Formula & Space group & Case & Functional & Remark & Result & observed \\
\hline
Ca₄In & I4/m & - & r²SCAN & doubtful: the k-mesh, or the interpolation on it, may be too coarse & a 9.827 angstrom; unit-cell edge length c 3.837 angstrom & - \\
Rb2HOBr & P21/m & -0.5% uniaxial strain along [001] & r²SCAN & - & a 6.963 angstrom; unit cell dimension b 4.484 angstrom; unit-cell edge length c 8.882 angstrom; density 3.375 g/cm3; average nearest-neighbor distance 2.142 angstrom; d_min(Br–first shell) 3.186 angstrom & Rb2HOBr (P21/m): a = 6.918, b = 4.483, c = 8.85 Å (single crystal, single-crystal X-ray diffraction, on the paper's own axes) \\